With GGA-PBEsol, we obtain for ordered Hf0.5Zr1.5P (space group I4mm) (on the lattice of HfTi3P2) an average DOS within approximately ±0.2 eV of the Fermi level of 0.456 states/eV per atom, a free-carrier plasma energy averaged over all directions of 5.092 eV, a Drude plasma frequency for light polarized in the basal plane of 5.375 eV, an unscreened plasma frequency along c of 4.473 eV, a ρ × λ (directional average) of 11.59 10⁻¹⁶ Ω m² and an in-plane ρ0 × λ (⊥ c) of 11.04 10⁻¹⁶ Ω m². With OFR2, we obtain for V2WTaGe2 (space group P4mm) an average DOS within approximately ±0.2 eV of the Fermi level of 0.688 states/eV per atom. With HSE12s, we obtain for In2Cu2PtPdZr2 (space group P-4m2) an average DOS within approximately ±0.2 eV of the Fermi level of 0.291 states/eV per atom. Calculations on AuAg2Hf (space group I4/mmm) with PBEsol+SOC yield an average DOS within approximately ±0.2 eV of the Fermi level of 0.529 states/eV per atom. Calculations on ZnCu2Sc (space group Fm-3m) with r²SCAN yield an average DOS within approximately ±0.2 eV of the Fermi level of 0.562 states/eV per atom, an average band velocity magnitude at EF of 5.290 10⁵ m/s, a free-carrier plasma energy averaged over all directions of 5.650 eV and a ρ × λ (directional average) of 9.136 10⁻¹⁶ Ω m². With HSE06, we obtain for AgZn3 (space group P-6m2) (remark: doubtful) an average DOS within approximately ±0.2 eV of the Fermi level of 0.170 states/eV per atom and an average band velocity magnitude at EF of 12.10 10⁵ m/s. Calculations on PdCo5 (space group P-3m1) (at 15 GPa) with GGA-PBEsol yield an average DOS within approximately ±0.2 eV of the Fermi level of 1.042 states/eV per atom, a spin polarisation of the electronic states near the Fermi level of -68.38 % and a largest local magnetic moment (spin contribution) of 1.721 Bohr magnetons. With r²SCAN+D3(BJ)-ATM, we obtain for Zn5Pd (space group P-62m) an average DOS within approximately ±0.2 eV of the Fermi level of 0.244 states/eV per atom. Calculations on MoSSe (space group P21/m) with LDA yield an average DOS within approximately ±0.2 eV of the Fermi level of 0.262 states/eV per atom. Calculations on NbTaAsP (space group Pmm2) (-1% biaxial strain in the (001) plane) with HSE12s yield an average DOS within approximately ±0.2 eV of the Fermi level of 0.095 states/eV per atom, an energy difference ΔE with respect to the unstrained lattice of 4.191 meV atom⁻¹ and an average in-plane normal stress (+ tensile, − compressive) of -4.038 GPa. With GGA-PBEsol, we obtain for CoAu7 (space group Fm-3m) (remark: not the ground state) an average DOS within approximately ±0.2 eV of the Fermi level of 0.822 states/eV per atom, a spin polarisation of the electronic states near the Fermi level of -57.40 % and a largest local magnetic moment (spin contribution) of 1.818 Bohr magnetons. Calculations on AlTiIrTa (space group F-43m) with r²SCAN (remark: not the ground state) yield an average DOS within approximately ±0.2 eV of the Fermi level of 0.210 states/eV per atom, an average band velocity magnitude at EF of 2.773 10⁵ m/s, a spin polarisation of the electronic states near the Fermi level of -21.03 % and a largest local magnetic moment (spin contribution) of 1.768 Bohr magnetons. With r²SCAN, we obtain for Ru an average DOS within approximately ±0.2 eV of the Fermi level of 0.786 states/eV per atom, an average band velocity magnitude at EF of 6.679 10⁵ m/s, a VRH shear modulus G of 212.2 GPa, a modulus of elasticity (Hill average) of 527.1 GPa, a second-order elastic constant C11 of 614.5 GPa and a second-order elastic constant C12 of 194.3 GPa. Measurements on Ru (P63/mmc) find a shear modulus of 172.6 GPa, a Young's modulus of 414 GPa (hcp, 293 K, static), a C11 of 576.3 GPa (hexagonal, single crystal, 293 K, ultrasonic) and a C12 of 188 GPa. With LAK, we obtain for Zr2CSb (space group R-3m) an average DOS within approximately ±0.2 eV of the Fermi level of 0.513 states/eV per atom and an average band velocity magnitude at EF of 5.326 10⁵ m/s. Calculations on MoSTe (space group C2/m) with r²SCAN yield an average DOS within approximately ±0.2 eV of the Fermi level of 0.333 states/eV per atom. Calculations on delta′-NbN with SCAN yield an average DOS within approximately ±0.2 eV of the Fermi level of 0.187 states/eV per atom and an average band velocity magnitude at EF of 4.521 10⁵ m/s. Calculations on PdMn2Cr (space group Fm-3m) with OFR2 (remark: doubtful) yield an average DOS within approximately ±0.2 eV of the Fermi level of 0.816 states/eV per atom, an average band velocity magnitude at EF of 3.800 10⁵ m/s, a spin polarisation of the electronic states near the Fermi level of -12.30 % and a largest local magnetic moment (spin contribution) of 3.677 Bohr magnetons. Calculations on TiWNbC3 (space group P3m1) (on the lattice of NbWSiC3) with GGA-PBEsol yield an average DOS within approximately ±0.2 eV of the Fermi level of 0.443 states/eV per atom. Calculations on RhRuSrP2 (space group I-4m2) with r²SCAN yield an average DOS within approximately ±0.2 eV of the Fermi level of 0.306 states/eV per atom, a free-carrier plasma energy averaged over all directions of 3.604 eV, a Drude plasma frequency for light polarized in the basal plane of 4.108 eV, an unscreened plasma frequency along c of 2.283 eV, a ρ × λ (directional average) of 22.58 10⁻¹⁶ Ω m² and an in-plane ρ0 × λ (⊥ c) of 17.68 10⁻¹⁶ Ω m². Calculations on MgCuSi (space group P4/nmm) with AM05 yield an average DOS within approximately ±0.2 eV of the Fermi level of 0.276 states/eV per atom. Calculations on GaTa4Si (space group I422) (on the lattice of Zr4GaSi) with WC yield an average DOS within approximately ±0.2 eV of the Fermi level of 0.655 states/eV per atom. Calculations on Pt2CuGa (space group I4/mmm) with GGA-PBEsol yield an average DOS within approximately ±0.2 eV of the Fermi level of 0.256 states/eV per atom, an average band velocity magnitude at EF of 9.580 10⁵ m/s, a VRH shear modulus G of 71.15 GPa, a modulus of elasticity (Hill average) of 192.8 GPa, a second-order elastic constant C11 of 294.3 GPa and a second-order elastic constant C12 of 187.7 GPa. With r²SCAN, we obtain for Sb3GaS4Te2 (space group Cm) (on the lattice of In3GaS4Te2) an average DOS within approximately ±0.2 eV of the Fermi level of 0.133 states/eV per atom. Calculations on AgTiZr (space group I4mm) (+1% uniaxial strain along [100]) with r²SCAN yield an average DOS within approximately ±0.2 eV of the Fermi level of 0.573 states/eV per atom, an average band velocity magnitude at EF of 3.581 10⁵ m/s, an energy difference ΔE with respect to the unstrained lattice of 0.610 meV atom⁻¹ and an axial stress under uniaxial loading (tensile positive) of 1.049 GPa.